| compound | symmetry | case | theory | result | measured |
|---|---|---|---|---|---|
| orthorhombic ordered Sn0.1Ge0.3Si0.6 | Imm2, No. 44 | - | HSE06 | calculated band gap 0.60 eV | - |
| TaNb3Se2 | P4mm | +1.5% biaxial strain in the (001) plane | vdW-DF-cx | volume 18.8 Å³ per atom | - |
| tetragonal HgNaCsO2 | I4mm, No. 107 | - | B3LYP | calculated smallest direct gap 3.508 eV | - |
| Cs3FBr2 | P-3m1 | - | SevenNet-0 (machine-learned potential) | volume 42.0 Å³ per atom | - |
| trigonal ZrTiSe3Te | P3m1, No. 156 | - | HSE06 | density of states within about 0.2 eV of the Fermi level 0.231 states/eV per atom | - |
| tetragonal La2Sb | P4/nmm, No. 129 | - | HISS | calculated band gap 0.00 eV | La2Sb (I4/mmm): band gap = 0 eV (a metal, no gap) |
| orthorhombic CuRu | Pmma, No. 51 | - | r²SCAN | energy of formation 0.28 eV per atom | - |
| hexagonal TiHfCSb | P-6m2, No. 187 | cell parameters taken from HfZrCSb | HSE03+SOC | calculated band gap 0.00 eV | - |
| cubic AlIrTaLi | F-43m, No. 216 | at a pressure of 8 GPa | r²SCAN | static permittivity 29.4 | - |
| Rh2CuSi | Fm-3m | - | PBEsol | volume 12.4 Å³ per atom | - |
| orthorhombic SrO3 | Aea2, No. 41 | - | r²SCAN+D4 | volume 14.1 Å³ per atom | - |
| tetragonal NiRhCa2Ge2 | P-4m2, No. 115 | - | PET-OMat-S (machine-learned potential) | volume 19.9 Å³ per atom | - |